Formula; Symmetry; experimental value; Functional; Vibrationally corrected equilibrium volume at 300 K (machine learning interatomic potential) [Å3/atom]
cubic titanium monocarbide; -; volume 10.13 Å³/atom (diffraction); a learned potential, at 300 K with vibrations, on a structure that the potential relaxed and DFT didn't; 10.11
palladium aluminate; I-42d; -; a learned potential, at 300 K with vibrations, on a structure that the potential relaxed and DFT didn't; 13.01